Formula & Symmetry & Theory & Length of lattice vector a [angstrom] & Lattice parameter b [angstrom] & Lattice parameter c [angstrom] & D_calc [g/cm3] & Average nearest-neighbor distance [angstrom] & Minimum distance from In to its nearest neighbors [angstrom] & measured \\
\hline
Ba2In2O5 & Ima2 & r²SCAN & 16.70 & 6.136 & 5.983 & 6.328 & 2.215 & 2.042 & a = 16.754, b = 6.105, c = 5.973 Å (diffraction, on the paper's own axes) \\